formula & symmetry & system & observed & method & remark & result \\
\hline
intermetallic V6WFe & #38 & -0.5% (001) biaxial strain & - & SevenNet-l3i5 (machine-learned potential) & - & strain energy 0.489 meV atom⁻¹; mean in-plane normal stress in the tension-positive convention -1.165 GPa \\
ordered YIn0.5Ga0.5CO & #156 & - & - & hybrid DFT (HSE06) & - & calculated lowest direct bandgap 2.418 eV \\
CaSnO3 (calcium tin oxide) & #148 & [1-100], [11-20] shear strain component = +2.25% & unstrained CaSnO3 (R-3): band gap 4.4 eV (powder, optical absorption) & DFT (PBEsol) & - & calculated band gap 3.00 eV \\
Y5P4S & #71 & - & - & DFT (PBEsol) & - & volume per atom 21.7 Å3/atom \\
Nb3Pt2 & P63/mmc & on the lattice of Mo3Pt2 & - & vdW-DF-C09 & - & density of states within about 0.2 eV of the Fermi energy 0.802 states/eV per atom \\
AgAu3In4O8 (silver gold indium oxide) & #166 & - & - & GW (G0W0@r2SCAN) & - & calculated lowest direct bandgap 1.437 eV \\
HfV3Ga2C2 & P3m1 & - & - & PET-OMAD-S (machine-learned potential) & - & min. optical phonon freq. at Γ (imag. as negative) 82.23 cm^-1 \\
intermetallic Au4AgIn & #65 & - & - & hybrid DFT (HSE06) & doubtful: the k-mesh, or the interpolation on it, may be too coarse & density of states within about 0.2 eV of the Fermi energy 0.236 states/eV per atom \\
Sr2RhFeSi2 & P-4m2 & - & - & vdW-DF3-opt2 & - & density of states within about 0.2 eV of the Fermi energy 0.750 states/eV per atom \\
intermetallic Rh2CoAl3 & #123 & - & - & MACE-MPA-0 (machine-learned potential) & - & volume per atom 12.9 Å3/atom \\
UCdO4 & R-3m & +4.5% biaxial strain in the (0001) plane & - & PBEsol+D3(BJ) & - & directional harmonic mean hole mass ⟨1/m_h*⟩⁻¹ 1.881 m_e; strain energy 28.86 meV atom⁻¹; mean in-plane normal stress in the tension-positive convention 7.714 GPa \\
C2H8BrN & #12 & - & - & N12 & doubtful: it includes the strain energy of another functional's geometry & ΔH_f -0.31 eV per atom \\